First-principles data

formula  space group  method  result  experimental value
NbVPt₄  Pmmm, No. 47  r2SCAN  product of resistivity and electron mean free path along the least favourable axis 33.2 ×10⁻¹⁶ Ω m²  -
Ba₄Bi₅As₂  P2/m, No. 10  r²SCAN+rVV10  atomic volume 35.2 Å³/atom  -
CaPdScO₄  C2/c, No. 15  r2SCAN  atomic volume 12.6 Å³/atom  -
KFePt3O8  Cm  r2SCAN  atomic volume 12.1 Å³/atom  -
TaV5Cr6  Cmmm  r2SCAN  electric field gradient Vzz at Ta 2.19 ×10²¹ V/m²; ηQ(Ta) 0.15; Ta NQCC (absolute value) 168 MHz; frequency of the uppermost Ta NQR line 35.9 MHz  -
LuMn₂Ge₂  I4/mmm, No. 139  r2SCAN  max. atomic-sphere spin moment ms 3.37 Bohr magnetons  ordered moment 2.32 μB (polycrystal, for Mn, 2 K, neutron powder diffraction)
La3Ge2  P4/mbm  r2SCAN  net spin moment 0.16 μ_B/atom  -
Sc₄RhPd₂  R3̄m, No. 166  r2SCAN  theoretical E_gap 0.00 eV  -
LaMgReO₆  P312, No. 149  r2SCAN  Mg NQCC (absolute value) 0.688 MHz; frequency of the uppermost Mg NQR line 0.206 MHz; electric field gradient Vzz at Re 0.86 ×10²¹ V/m²; ηQ(Re) 0.00; Re NQCC (absolute value) 40.1 MHz; frequency of the uppermost Re NQR line 12.0 MHz  -
HfPd8Sn2  C2/m  r2SCAN  product of resistivity and electron mean free path along the least favourable axis 23.7 ×10⁻¹⁶ Ω m²  -
FeMoO₄F  P4/nmm, No. 129  r²SCAN+U  me* (∥ ab) 2.5 m₀  -
NiSb₂  Pnnm, No. 58  r2SCAN  G-modulus 48.8 GPa; elastic modulus 125 GPa; Poisson's coefficient ν 0.28; density 7.92 g/cc; B 95.9 GPa; universal elastic anisotropy index 0.96  density 8.01 g/cm³ (marcasite, from X-ray cell)